compound  symmetry  case  method  volume [Å³/atom]  measured
ordered W0.5Mo0.5S2  P-6m2  biaxial ε∥ = +4.5%, (0001) plane  PET-OMAD-S+D3(BJ) (machine-learned potential)  18  -
Sn2Si6C7Ge  P3m1  -  DFT (PBEsol)  13  -
Au2Ge (gold germanide)  P6_3/mmc  -  PET-OMAD-S (machine-learned potential)  18  -
ordered PtSe0.5Te1.5  Pm  -  PW91  25  -
wurtzite ZnSe  -  -  DFT (PBE)  24  volume 22.39 Å³/atom (diffraction)
Sr2CaTi3O9  Cmmm  +1% uniaxial strain along [010]  DFT-LDA  11  -
baddeleyite-type TiO2  P2_1/c  -  r2SCAN meta-GGA  10  volume 8.68 Å³/atom (diffraction)
VMoN2 (vanadium molybdenum nitride)  P4/mmm  under 6 GPa  PET-OMat-S (machine-learned potential)  9  -
Sc2TlP3 (scandium thallium phosphide)  P-6m2  -  r2SCAN meta-GGA  21  -
Al8Te4Se3S  P3m1  biaxial ε∥ = -2.4%, (0001) plane  r²SCAN+D3(BJ)  27  -
Cd3TeS2  Cmc2_1  uniaxially strained by +2.4% along [100]  Stillinger-Weber (force field)  28  -
hexagonal diamond Si  -  uniaxially strained by +2.4% along [0001]  DFT-LDA  20  unstrained Si (Fd-3m): volume 20.02 Å³/atom (298 K, diffraction)
AlBP2  P-4m2  -  DFT (PBEsol)  16  -
Li2Ag  P6/mmm  -  r2SCAN meta-GGA  16  -
Lu3Gd2Si3 (lutetium gadolinium silicide)  P6_3/mcm  -  PBE+U  24  -
Ni  -  -  DFT-LDA  10  volume 10.94 Å³/atom (293 K, diffraction)
Ga3AsSb2  I-4m2  uniaxially strained by +2.4% along [001]  DFT (PBEsol)  27  -
Zn6MoWN8 (zinc molybdenum tungsten nitride)  Pm  biaxial ε∥ = +1%, (010) plane  MACE-MPA-0 (machine-learned potential)  13  -
alpha-Mg2SiO4  -  uniaxially strained by +1.5% along [100]  r2SCAN meta-GGA  10  unstrained Mg2SiO4 (Pnma): volume 10.33 Å³/atom (298 K, diffraction)
Ga4PAs2Sb  R3m  -  GFN1-xTB (tight binding)  25  -
ZrWC2 (zirconium tungsten carbide)  P-6m2  biaxial ε∥ = -2%, (0001) plane  DFT (PBE)  11  -
Cd2SeSO8  Pm  biaxial ε∥ = -1%, (001) plane  SevenNet-0 (machine-learned potential)  14  -
Co2Ni3Si10 (cobalt nickel silicide)  R-3m  biaxial ε∥ = -0.8%, (0001) plane  SevenNet-l3i5 (machine-learned potential)  13  -
SiSbAsO7  P6_3  biaxial ε∥ = +0.8%, (11-20) plane  PET-MAD-S 1.6 (machine-learned potential)  14  -